RPBE gives Ga6AlP3As4 [R3m, no. 160] a hole mass (harmonic mean over directions) of 0.201 m_e.
Experiment gives LiFeP2O7 (P21) a volume of 11.51 Å³/atom (diffraction). DFT-PBE gives lithium iron(III) diphosphate [P21, no. 4] (remark: not the ground state) a volume of 12.3 Å³ per atom.